Ga2AlP2As [P3m1], (11-20) surface, 3.9 Å film; GGA-PBE; computed smallest valence-to-conduction band gap at the same k-point 1.999 eV
Si3CGe2 [Imm2], (100) slab, 3.6 Å film; GGA-PBE; computed smallest valence-to-conduction band gap at the same k-point 1.254 eV
wurtzite magnesium monoxide [P63mc], (11-20) slab, 9.9 Å film; vdW-DF-C09; computed smallest valence-to-conduction band gap at the same k-point 3.197 eV [measured: bulk MgO (rock salt, Fm-3m): band gap = 7.83 eV]
tetragonal yttrium oxide fluoride [P4/nmm]; LDA; computed smallest valence-to-conduction band gap at the same k-point 5.049 eV [measured: YOF (R-3m): band gap = 7.2 eV (powder)]